Q: What does r2SCAN meta-GGA give for CaRuO4 [I41/amd]?
A: The largest spin moment on one atom is 1.072 μB and the median energy of the optical transitions is 5.538 eV.

Q: What does DFT (PBEsol) give for Ba4AsSe3 [Pm-3m]?
A: The density of states within about 0.2 eV of the Fermi level is 0.535 states/eV per atom, the shear modulus (Hill average) is 19.12 GPa, the Young's modulus (Hill average) is 49.31 GPa, the elastic constant C11 is 83.67 GPa, the elastic constant C12 is 16.67 GPa and the elastic constant C44 is 12.90 GPa.

Task: estimate the DFT (PBEsol) result for WMnSr2O6 [P21/c] (+2.4% biaxial (100) strain at constant perpendicular cell length) (remark: not the ground state).
Answer: largest spin moment on one atom 4.219 μB, energy relative to the unstrained cell 13.05 meV/atom and mean in-plane stress, positive in tension 6.598 GPa
In the lab, unstrained WMnSr2O6 (P21/c) shows an ordered moment of 4.54 μB (for Mn, 2.4 K, neutron powder diffraction).

Q: What does vdW-DF give for Al5NiTaTi [P4/mmm] (remark: doubtful: it includes the strain energy of another functional's geometry)?
A: The energy of formation is -0.25 eV per atom.